Calculated properties

LiCuGa2Se3S (Cm); r2SCAN+D3(BJ)-ATM; ΔH_f: -0.8 eV/atom
RbLiAg2Te2 (P-3m1); PBEsol; average electron effective mass: 0.10 mₑ
monoclinic TlNaTeBr4Cl2 (C2); HSE06; lowest Γ-point phonon frequency excluding acoustic modes (imaginary reported as negative): 16.55 cm-1
monoclinic AlGaSTe2 (Cc); PBEsol; average electron effective mass: 0.33 mₑ
tetragonal Ru6ZnSi (P4/mmm), cell parameters taken from Fe6ZnSi; LDA (remark: doubtful: it relaxed to a cell whose proportions differ from the given one's by over 8%); mean density of states in a window of roughly ±0.2 eV centred on E_F: 0.883 states/eV per atom
tetragonal RhAu (P4/mmm); LDA (VWN) (remark: doubtful: it includes the strain energy of another functional's geometry); ΔE_mix vs. Fm-3m Au and Fm-3m Rh: 249.0 meV atom⁻¹
orthorhombic AuSi (Pnma); HSE06; mean density of states in a window of roughly ±0.2 eV centred on E_F: 0.356 states/eV per atom
rhombohedral Sr2CuZn (R3m); HSE06+D3(BJ); mean density of states in a window of roughly ±0.2 eV centred on E_F: 0.528 states/eV per atom; average v_F: 5.783 10⁵ m/s
SrOsIrSe6 (P312); r2SCAN (remark: doubtful: it relaxed to a cell whose proportions differ from the given one's by over 8%); lowest Γ-point phonon frequency excluding acoustic modes (imaginary reported as negative): -26.13 cm-1
tetragonal FeGe2 (I4/mcm), ε_[001] = -1.6%, uniaxial; r2SCAN (remark: without LO-TO splitting); top zone-centre optical mode: 334 cm-1
Mg4Se3Te (R3m); BEEF-vdW; average electron effective mass: 0.20 mₑ
cubic Ba2ZrGeO6 (Fm-3m); PBEsol; volume per atom: 13 Å³ per atom
orthorhombic ordered Ta0.5Nb0.5As (Imm2); r2SCAN (remark: without LO-TO splitting); top zone-centre optical mode: 266 cm-1
orthorhombic ordered Hf0.25Zr0.25Ti0.5TaGe (Amm2), at 8 GPa; HSE06; volume per atom: 17 Å³ per atom
cubic SrZn2In (F-43m); r2SCAN; mass density: 6.008 g/cm³; mean nearest-neighbour (NN) spacing: 3.104 angstrom; lattice parameter a: 7.168 angstrom; average distance from the Zn site to its 8 nearest neighbors: 3.104 angstrom
Ti4NiZn (P4/mmm); r2SCAN+rVV10; calculated VBM–CBM gap: 0.0 eV
TiSn3S3Se5 (P3m1), +1.6% uniaxial strain along [1-100], other dimensions held; PET-MAD-S 1.6+D3(BJ) (machine-learned potential); energy relative to the unstrained structure: 2.143 meV atom⁻¹; uniaxial tensile stress (negative in compression): 1.753 GPa
trigonal GaAl2N3 (P3m1); MS-PBEl; calculated lowest direct band-gap energy E_dir: 3.128 eV [observed: GaAl2N3 (alloy, P63mc): band gap = 4.87 eV (film, optical transmittance and reflectance)]
BaO4 (C2/c); r2SCAN; volume per atom: 14 Å³ per atom
tetragonal MgB2GeN4 (I-42m), +2.4% [100] uniaxial strain, lateral dimensions fixed; PBEsol; energy relative to the unstrained structure: 5.290 meV atom⁻¹; uniaxial tensile stress (negative in compression): 8.285 GPa
TiNb2Si2C5 (R3m); r2SCAN; mean density of states in a window of roughly ±0.2 eV centred on E_F: 0.369 states/eV per atom
TiVCo2Bi2 (P-4m2); PET-OMat-S (machine-learned potential); lowest Γ-point phonon frequency excluding acoustic modes (imaginary reported as negative): 49.31 cm-1
tetragonal YLuVAsO8 (I-4m2); PBEsol; elastic tensor component C44: 54.61 GPa; max. Γ phonon freq. (computed cell): 903.4 cm-1; excess enthalpy over a mechanical mixture of I-4m2 Y2VAsO8 and I-4m2 Lu2VAsO8: 5.800 meV atom⁻¹; Poisson's ratio ν_H in the Hill approximation: 0.326; polycrystalline longitudinal elastic wave velocity v_l: 6.229 km/s; isotropic aggregate V_S: 3.167 km/s
tetragonal Ba3Y2S6 (I4/mmm); LDA; average electron effective mass: 0.96 mₑ
trigonal CsLiCdF6 (P312); HSE06; ΔH_f: -1.8 eV/atom
triclinic ordered AlTeBr0.25Cl0.25I0.5 (P1); HSE06+D3(BJ); lowest Γ-point phonon frequency excluding acoustic modes (imaginary reported as negative): 22.81 cm-1
monoclinic ordered InSi0.25Ge0.75P (Cm); PET-MAD-S 1.6 (machine-learned potential); bulk modulus K: 64 GPa
TiPtGe (P-6m2); SevenNet-0 (machine-learned potential); G_Hill: 28.40 GPa; VRH-averaged elastic modulus E: 80.19 GPa; elastic tensor component C11: 197.4 GPa; elastic tensor component C12: 163.3 GPa; elastic tensor component C13: 121.8 GPa; elastic tensor component C33: 173.6 GPa
tetragonal EuZn3In (I4mm); HSEsol (remark: without LO-TO splitting); top zone-centre optical mode: 177 cm-1
tetragonal Sc2HfCu (P4/mmm); PBEsol; mean density of states in a window of roughly ±0.2 eV centred on E_F: 1.018 states/eV per atom; average v_F: 2.798 10⁵ m/s; G_Hill: 43.90 GPa; VRH-averaged elastic modulus E: 112.7 GPa; elastic tensor component C11: 152.9 GPa; elastic tensor component C12: 44.59 GPa
monoclinic SnPb3F4Br4 (Cm), ε_[010] = -1.6%, uniaxial; rVV10; largest Sn–ligand distance in the first coordination shell: 2.318 angstrom; average lateral strain: 0.565 %
Ba4SiGeO8 (Pmn21), at 16 GPa; HSE06; calculated lowest direct band-gap energy E_dir: 6.814 eV